## YScCu2In in P4_2/mnm
r²SCAN results
volume: 19.5 Å³ per atom

## UCI in C2/m
r2SCAN+rVV10 results
volume: 24.3 Å³ per atom

## BaSnSiS4 in P21
r2SCAN+rVV10 results
volume: 25.2 Å³ per atom

## CaAu2Be2 in I4/mmm
r²SCAN results
volume: 16.9 Å³ per atom

## Ni2Ta6C3S6 in P-3m1
r2SCAN+rVV10 results
volume: 14.5 Å³ per atom

## Ba2NbVO6 in I4/mmm
r2SCAN+U results
volume: 13.3 Å³ per atom

## BeMnSiO4 in Pc
r2SCAN+U results
volume: 10.8 Å³ per atom

## Zr2TiN in Cmcm
r²SCAN results
volume: 16.6 Å³ per atom

## Fe6Co7 in R-3m
GGA-PBE results
volume: 11.7 Å³ per atom

## (HCl)(AsCl4)(Cl2)Cl in P-1
r2SCAN+rVV10 results
volume: 26.4 Å³ per atom

## HfHg in P4/nmm
r²SCAN results
volume: 21.4 Å³ per atom

## CoPd2F6 in P4_2/mnm
r2SCAN+U results
volume: 13.2 Å³ per atom

## Na2B3O in Cmcm
r2SCAN+rVV10 results
volume: 11.4 Å³ per atom

## DyAuGa in Pnma
GGA-PBE results
volume: 20.9 Å³ per atom

## SrCa2PN in Pnma
r²SCAN results
volume: 22.5 Å³ per atom

## beta-zirconium chloronitride
r2SCAN+D4 results
volume: 17.5 Å³ per atom
experiment: volume = 17.29 Å³/atom (diffraction)